DFT results

Within DFT-r2SCAN, HgWO$_{4}$ [C2/c, monoclinic] is found to have a volume of 13.7 Å³ per atom. Measurements on it find a volume of 13.47 Å³/atom (295 K, diffraction). Within DFT-r2SCAN, tetragonal tungsten bronze Ba$_{3}$Nb$_{5}$O$_{15}$ is found to have a volume of 13.8 Å³ per atom. Within DFT-HSE06, LaB3O6 [C2/c] is found to have a volume of 10.6 Å³ per atom. Experiment gives LaB3O6 (C2/c) a volume of 10.60 Å³/atom (diffraction). Within DFT-r2SCAN, CaSeO$_{3}$ [P2$_{1}$/c, monoclinic] is found to have a volume of 14.2 Å³ per atom. Within DFT-r2SCAN, PrCuSn$_{2}$ [Cmcm, orthorhombic] is found to have a volume of 23.9 Å³ per atom. Sr$_{2}$BiOsO$_{6}$ [C2/m, monoclinic] was studied in DFT-r2SCAN, where its volume equals 14.5 Å³ per atom. YCo$_{3}$B$_{2}$ [P6/mmm, hexagonal] (no spin) was studied in DFT-r2SCAN, where its volume equals 10.7 Å³ per atom. In experiments on YCo3B2 (P6/mmm), the volume is 11.01 Å³/atom (diffraction). LaZn$_{3}$As$_{3}$ [Pnma, orthorhombic] was studied in r²SCAN+rVV10, where its volume equals 21.1 Å³ per atom. Experiment gives LaZn3As3 (Pnma) a volume of 21.41 Å³/atom (296 K, diffraction).